Simulation summary

compound	symmetry	case	functional	remark	result	experiment
AlBN2	No. 115	-	PBE	doubtful	hole mass (harmonic mean over directions) 0.907 m_e	-
InBAs2	No. 160	-	PET-OMAD-S (machine-learned potential)	-	volume 20.3 Å³ per atom	-
Mo2AsB	P-6m2	-	PET-OMAD-S (machine-learned potential)	-	lowest optical phonon at the zone centre (negative if imaginary) 202.5 cm⁻¹	-
GaYScN3	No. 156	-	PBEsol	-	bulk modulus 195 GPa	-
hexagonal hafnium diboride	-	-	PBEsol	-	volume 9.7 Å³ per atom	volume 9.90 Å³/atom (diffraction)
AlScN2	No. 156	-	PBEsol	-	lattice constant a 3.328 Å; lattice constant c 5.101 Å; density 3.392 g/cm³; mean distance to the nearest neighbour 1.940 Å; shortest distance from Al to its first shell of neighbours 1.884 Å; longest distance from Al to its first shell of neighbours 1.978 Å	-
NbRuPtCu	P4mm	-	LDA	-	density of states within about 0.2 eV of the Fermi level 0.341 states/eV per atom; mean Fermi velocity 3.453 10⁵ m/s	-
InB3N4	No. 215	+1.5% biaxial strain in the (001) plane, other dimensions held	PBEsol	-	computed smallest direct gap 3.200 eV	-